DFT results

crystal, space group, system, expt., method, remark, result
trigonal Mg2Ga2WO6H2Se2, P3m1, -, -, r2SCAN+rVV10, -, calculated least direct gap 1.96 eV
YCrO4, I41/a, wavelength: 193, -, HSE06 with independent particles, -, absorption coefficient at 193 nm on HSE06's bands 58.92 per μm; electronic permittivity by independent particles on HSE06's bands 4.77
Sr3Al2Si3O12, Ia-3d, -, -, r2SCAN, -, energy of formation -3.2 eV/atom
triclinic Al4Y4O11, P1, -, -, Boltzmann equation in r2SCAN, -, "share of the lattice thermal conductivity that is tunnelling between modes at 300 K by the Boltzmann equation in r2SCAN 7.34 %; ratio of the best direction's lattice thermal conductivity to the worst's at 300 K by the Boltzmann equation in r2SCAN 1.41; lattice thermal conductivity in r2SCAN at 300 K in the worst direction 7.40 W/(m K); mean width of the phonons, as a share of their frequency, at 300 K by the Boltzmann equation in r2SCAN 1.70 %; mean lattice thermal conductivity at 300 K by the Boltzmann equation in r2SCAN 9.09 W/(m K)"
monoclinic W2SnTi2PbO12, Pc, -, -, DD-r2SCANH with spin-orbit coupling, -, excess of the least direct gap over the band gap by DD-r2SCANH 0.00 eV
cubic ScY3O6, Ia-3, -, -, r2SCAN, -, shear modulus 69 GPa; Young's modulus 181 GPa
tetragonal SnCo2Zr2Te, P-4m2, temperature: 300, -, Boltzmann equation in r2SCAN+rVV10, -, "mean lattice thermal conductivity in r2SCAN with dispersion forces at 300 K 20.5 W/(m K); lattice thermal conductivity in its worst direction at 300 K by the Boltzmann equation in r2SCAN 20.36 W/(m K); ratio of the best direction's lattice thermal conductivity to the worst's at 300 K by the Boltzmann equation in r2SCAN 1.02; mean width of the phonons, as a share of their frequency, at 300 K by the Boltzmann equation in r2SCAN 0.48 %; share of the lattice thermal conductivity that is tunnelling between modes at 300 K by the Boltzmann equation in r2SCAN 0.89 %"
orthorhombic FeMn3, Pmmm, -, -, r2SCAN, -, bulk modulus 83 GPa
trigonal V4S7(12-32) surface, P-3, -, -, r2SCAN, -, surface energy 0.4 J/m2
TbNi2Al3, P6/mmm, -, -, r2SCAN, -, density 6.30 g/cm³; energy above competing phases -11 meV/atom; states at Fermi level 0.33 per eV per atom
mitrofanovite Pt3Te4, R-3m, -, -, G0W0 from r2SCAN, -, lifetime of electrons at 2 eV by G0W0 7.2 fs; inelastic mean free path of electrons at 2 eV by G0W0 4.2 nm; inelastic mean free path of electrons at 5 eV by G0W0 1.3 nm; lifetime of holes at 2 eV by G0W0 11.7 fs; inelastic mean free path of holes at 2 eV by G0W0 3.8 nm
cubic ordered BaTa0.5Nb0.5O3, Fm-3m, -, -, r2SCAN+rVV10, -, density 7.84 g/cm³; energy above competing phases 12 meV/atom; cohesive energy 6.88 eV/atom; states at Fermi level 0.25 per eV per atom
La2Ti2O7, P21, -, -, r2SCAN, -, "electronic permittivity 5.17; lowest optical vibration at Γ 37 cm⁻¹; highest vibration at Γ, with the longitudinal shift 823 cm⁻¹; mean frequency of the polar vibrations 80 cm⁻¹"
orthorhombic FeSi2O5, Cccm, -, -, "PBEsol+U, of the electrons alone, at long wavelengths", -, birefringence 0.090; refractive index 1.626
ZrNbAl6, Fm-3m, -, -, r2SCAN, -, shear modulus 77 GPa; Young's modulus 191 GPa
orthorhombic Co2ScB2, Imm2, -, -, r2SCAN, -, density 6.00 g/cm³; energy above competing phases 194 meV/atom; cohesive energy 5.52 eV/atom; states at Fermi level 0.31 per eV per atom
trigonal Co3Mn3Sb4Te2, P-3m1, "double counting: fixed, bands: r2scan, kelvin: 600, wavelength: 5000", -, "r2SCAN+DMFT at 600 K with no U on the anions and a fixed double counting, paramagnetic, from the conductivity under 0.5 eV", -, plasma energy of the conductivity under 0.5 eV by DMFT 3.55 eV
tetragonal Cd2Mg2Te3I2, I-4m2, -, -, rev-vdW-DF2, -, net moment 0.0 μB/atom
AgFeV2O7, P-1, -, "volume 12.93 Å³/atom (293 K, diffraction)", r2SCAN+U, -, volume 13 Å³/atom
MgTiMoO6, P3, -, -, r2SCANh, -, "electronic permittivity 4.58; lowest optical vibration at Γ 179 cm⁻¹; highest vibration at Γ, with the longitudinal shift 881 cm⁻¹"
orthorhombic Ga2Pt3Sb, Cmcm, -, -, r2SCAN+rVV10, -, volume 18 Å³/atom
cubic In16Mn7CdO32, P-43m, "temperature: 300, grain: 50, mass of: Cd, mass: 200.6", -, "Boltzmann equation in r2SCAN+U, with Cd's mass set to 200.6", without scattering by spins, "lattice thermal conductivity along b at 300 K by the Boltzmann equation in r2SCAN+U, with one element's mass changed 12.77 W/(m K); lattice thermal conductivity along c at 300 K by the Boltzmann equation in r2SCAN+U, with one element's mass changed 12.77 W/(m K); mean lattice thermal conductivity in grains of 50 nm at 300 K by the Boltzmann equation in r2SCAN+U, with one element's mass changed 3.61 W/(m K)"
trigonal Ga5Rh5Sb, P3m1, spin-orbit: if heavy, -, "the Boltzmann equation for a metal (on r2SCAN's electron-phonon coupling, with PBEsol's spin-orbit correction)", -, "phonon-limited resistivity at 300 K in r2SCAN, with any correction for spin-orbit coupling 25.93 μΩ cm; phonon-limited resistivity at 300 K along the best direction in r2SCAN, with any correction for spin-orbit coupling 20.88 μΩ cm; ratio of the highest to the lowest resistivity by direction in r2SCAN, with any correction for spin-orbit coupling 2.40; mean free path of electrons at 300 K in r2SCAN, with any correction for spin-orbit coupling 13.9 nm; Drude lifetime of the electrons at 300 K 19.8 fs; resistivity at 300 K of a square wire 8 nm wide in r2SCAN, with any correction for spin-orbit coupling 49.9 μΩ cm"
orthorhombic PbZnCs2, Cmcm, -, -, r2SCAN, -, volume 45 Å³/atom
Mg3Pd6Sn, P4/mmm, -, -, PBEsol, -, bulk modulus 130 GPa
orthorhombic VCdO3, Pnma, -, -, "r2SCAN+U, with HSE06's ε∞", -, "highest vibration at Γ, with the longitudinal shift 964 cm⁻¹; largest principal refractive index 2.02"
cubic NiMg, Fd-3m, -, -, r2SCAN, -, bulk modulus 83 GPa
rhombohedral Ag2Li3F4, R-3m, -, -, r2SCAN, -, "mean linear thermal expansion at 300 K in the full quasi-harmonic approximation by r2SCAN 39.4 10⁻⁶/K; share of the positive part of the expansion at 300 K that modes with a negative Grüneisen parameter cancel, by r2SCAN 0.00 %; product of Young's modulus and the square of r2SCAN's mean linear expansion at 300 K 94.6 J/(m³ K²)"
PaMn2, I4/mmm, -, -, "r2SCAN, from the optical spectrum", -, plasma energy of the free electrons 3.62 eV
orthorhombic CaGeBi, Cmcm, -, -, rev-vdW-DF2, -, net moment 0.0 μB/atom
KCu2Te2, I4/mmm, (105) surface, -, r2SCAN, -, surface energy 0.2 J/m2
rhombohedral NiMgO2, R-3m, "temperature: 300, mass of: Mg, mass: 58.7", -, "Boltzmann equation in r2SCAN+U, with Mg's mass set to 58.7", -, "mean width of the phonons, as a share of their frequency, at 300 K by the Boltzmann equation in r2SCAN+U, with one element's mass changed 1.66 %; share of the lattice thermal conductivity that is tunnelling between modes at 300 K by the Boltzmann equation in r2SCAN+U, with one element's mass changed 0.99 %; share of the heat-carrying phonons' scattering that is by four-phonon collisions at 300 K by the Boltzmann equation in r2SCAN+U, with one element's mass changed 5.6 %; free path beyond which half of the heat is carried at 300 K by the Boltzmann equation in r2SCAN+U, with one element's mass changed 76.2 nm"